DFT results

[HSEsol] tetragonal IrPtNi3Al5(110) (P4mm, no. 99), 4.1 Å film (remark: doubtful: it includes the strain energy of another functional's geometry): specific surface energy = 2.01 J m-2
[LDA] tetragonal Ru2AlSi(110) (P4/mmm, no. 123), 8.3 Å film: workfunction = 5.15 eV
[HSE06] TaO2 (P21/c), (010) surface, 7.2 Å film: computed bandgap = 1.17 eV; vs lab value: TaO2 (P42/mnm): band gap 0.3 eV (film, spectroscopic ellipsometry)
[OFR2] orthorhombic MoW3Cr2Pd2N2 (Fmmm, no. 69): density of states within about 0.4 eV of the Fermi energy = 0.912 states/eV per atom